When K2Na2OI2 [I4/mmm] (+3.6% biaxial strain in the (001) plane) is calculated with HSE06@PBE, the computed minimum direct band gap is 2.967 eV.
When hcp Co [No. 194] is calculated with PBE, the electronic density of states near the Fermi level (within about 0.2 eV) is 0.897 states/eV per atom, the mean Fermi velocity ⟨vF⟩ is 3.568 10⁵ m/s, the degree of spin polarisation around EF is -65.87 % and the maximum local spin moment is 1.642 μ_B. In the lab, it shows an ordered moment of 1.71 μB (powder, for Co).